1. Tl3Tb2HoTe6 (C2/m, No. 12): HSE06 (remark: 4f levels left out) computed band gap 0.94 eV
2. Y4Ir3Ag (P4/mmm, No. 123): r2SCAN computed band gap 0.00 eV
3. C6H9Cl3N2O5Sn (P-1, No. 2): r2SCAN+rVV10 computed band gap 3.26 eV
4. Sc2HfTiN4 (P2/m, No. 10): HSE06 computed band gap 0.00 eV
5. BiB3S6 (P1, No. 1): r2SCAN computed band gap 1.25 eV
6. CaY2Cu2AgIn3 (Amm2, No. 38): r2SCAN computed band gap 0.00 eV
7. Ra2PoF2 (I4/mmm): r2SCAN+rVV10 computed band gap 2.37 eV
8. BaSiAs2 (C2/c, No. 15): HSE06 computed band gap 1.23 eV
9. NiTiS2 (Pnma, No. 62): HSE06 computed band gap 0.31 eV
10. Sr2MnWO6 (C2/m, No. 12): HSE06 computed band gap 3.02 eV
11. Ca2RhTaO6 (P2_1/c, No. 14): HSE06 computed band gap 2.97 eV
12. Fr2NpCl6 (Fm-3m, No. 225): HSE06 computed band gap 3.66 eV
13. Mg5Pt4In (P4/mmm, No. 123): r2SCAN computed band gap 0.00 eV
14. Cs3Nb2Br9 (P6_3/mmc, No. 194): r2SCAN+rVV10 computed band gap 0.71 eV
15. Na2MnGa2O6 (C2/m, No. 12): HSE06 computed band gap 4.22 eV
16. K2SmP2S7 (C2, No. 5): HSE06 (remark: 4f levels left out) computed band gap 3.32 eV
17. Na2Ge(OH)6 (R-3): HSE06 computed band gap 6.27 eV
18. Cu2MnS3 (Fdd2, No. 43): HSE06 computed band gap 0.00 eV
19. RaBiBS4 (C2/m, No. 12): HSE06 computed band gap 2.75 eV
20. Bi3NbO7 (C222_1, No. 20): HSE06 computed band gap 3.05 eV
21. C6H2Cl3I (P2_1/c, No. 14): r2SCAN+rVV10 computed band gap 3.47 eV
22. Sc6Ag5Bi (Immm, No. 71): r2SCAN computed band gap 0.00 eV
23. thallium dihydrogen phosphate (P2_1/c, No. 14): r2SCAN computed band gap 4.72 eV
24. LiAgInF6 (P4_2nm, No. 102): HSE06 computed band gap 2.64 eV
25. thulium oxyselenide (P-3m1, No. 164): r2SCAN (remark: 4f levels left out) computed band gap 2.56 eV
26. In4Te3Se (Pmn2_1, No. 31): r2SCAN+rVV10 computed band gap 0.16 eV
27. FeNbSe3 (P21/m): r2SCAN+rVV10 computed band gap 0.00 eV
28. LiMn3Cl8 (C2/m, No. 12): HSE06 computed band gap 0.46 eV
29. SrPbI4 (P2/m, No. 10): HSE06 computed band gap 3.57 eV
30. CoAsO4 (C2/m, No. 12): HSE06 computed band gap 4.22 eV
31. clinopyroxene magnesium metagermanate: GW (G₀W₀@r2SCAN) computed band gap 5.80 eV; vs measured: MgGeO3 (Pbca): optical gap 5.68 eV (polycrystal, 295 K, diffuse reflectance)
32. Mg2V2O7 (P-1): GW (G₀W₀@r2SCAN) computed band gap 5.01 eV